HSE06@PBE run on c-silicon, (001) facet, hydrogen-terminated film, 4.1 Å thick finished: calculated smallest direct gap = 3.386 eV [expt.: bulk Si (Fd-3m): smallest direct gap 3.4 eV (300 K)]
PBE run on TiCoSi in Pnma, (001) facet, t_film = 13.8 Å finished: surface energy = 2.7 J/m²
PET-OMat-S (machine-learned potential) run on ThPdSn in F-43m finished: volume = 26 Å³ per atom
PBE run on CaAu5 in F-43m, neutral O interstitial (O_{i}), supercell size: 24 atoms finished: density of states within about 0.4 eV of the Fermi level = 0.262 states/eV per atom
PBEsol run on 1T-hafnium disulfide in P-3m1, two-dimensional crystal, 3-layer stack finished: mean electron effective mass = 0.43 electron masses
PBEsol run on Hf2ZrTiN4 in Pmmm finished: density of states within about 0.4 eV of the Fermi level = 0.339 states/eV per atom
PBE run on PdNiGeSi in Pmn2_1, (100) facet, t_film = 5.1 Å finished: density of states within about 0.2 eV of the Fermi level = 0.420 states/eV per atom
PBE run on Si4GeC3 in P-43m finished: bulk modulus = 153 GPa
PBEsol run on ordered Ta0.5Nb0.5W in P2/m, Zr substituting for Ta (Zr_{Ta}), x_Zr = 12.5% finished: density of states within about 0.4 eV of the Fermi level = 0.696 states/eV per atom
PBE+D3(BJ) run on TaMoS2Te2 in P-6m2, Sb substituting for Ta (Sb_{Ta}), 1 of 4 replaced finished: density of states within about 0.4 eV of the Fermi level = 0.340 states/eV per atom
PBEsol run on magnesium oxide (MgO) in Fm-3m, Sb substituting for Mg (Sb_{Mg}), 1 of 16 replaced finished: net spin moment of the cell = 0.968 μB, largest spin moment on one atom = 0.191 μB
PET-MAD-S 1.6 (machine-learned potential) run on GaBNSb in P3m1 finished: volume = 15 Å³ per atom
SevenNet-l3i5 (machine-learned potential) run on InTaO2S2 in Cmmm, (100) surface, 13.5 Å film finished: surface energy = 0.7 J/m²
LDA run on ZrSSe in P3m1, two-dimensional crystal, 2-layer stack (remark: doubtful) finished: electron affinity = 5.5 eV
PET-OMat-S (machine-learned potential) run on IrRh2Co9 in P-62m finished: bulk modulus = 189 GPa
r2SCAN run on wurtzite indium arsenide in P6_3mc, (11-20) facet, t_film = 8.6 Å finished: calculated band gap = 1.4 eV [expt.: InAs (wurtzite, P63mc): band gap 0.48 eV (nanostructure, 10 K, polarized photocurrent spectroscopy)]
rev-vdW-DF2 run on HfTaNbC3 in Imm2, (010) facet, t_film = 6.7 Å finished: density of states within about 0.2 eV of the Fermi level = 0.277 states/eV per atom
HSE06@PBE run on Mg2PCl in P3m1, (11-20) surface, 7.9 Å film finished: calculated smallest direct gap = 2.292 eV
PET-OMat-S (machine-learned potential) run on FeCo2O4 spinel finished: shear modulus (Hill average) = 72.23 GPa, Young's modulus (Hill average) = 193.6 GPa, elastic constant C11 = 261.6 GPa, elastic constant C12 = 172.5 GPa, elastic constant C44 = 99.88 GPa, highest zone-centre vibration of the computed cell = 1051 cm⁻¹
LDA run on NiSb2 in Pnnm, (010) surface, 12.5 Å film finished: density of states within about 0.2 eV of the Fermi level = 0.550 states/eV per atom
PBEsol run on ordered PbS0.5Se0.5 in R-3m, (11-20) facet, t_film = 8.6 Å finished: electron affinity = 3.4 eV
PBE run on ZrTi2N3 in I4/mmm, (110) facet, t_film = 6.6 Å finished: density of states within about 0.2 eV of the Fermi level = 0.405 states/eV per atom
PBEsol run on tungsten phosphide (WP) in P-6m2, (11-20) facet, t_film = 6.4 Å finished: density of states within about 0.2 eV of the Fermi level = 0.588 states/eV per atom
WC run on In4TeSeS2 in P3m1 (remark: doubtful: the gap is so narrow that the bands may be crossed or inverted) finished: calculated band gap = 0.1 eV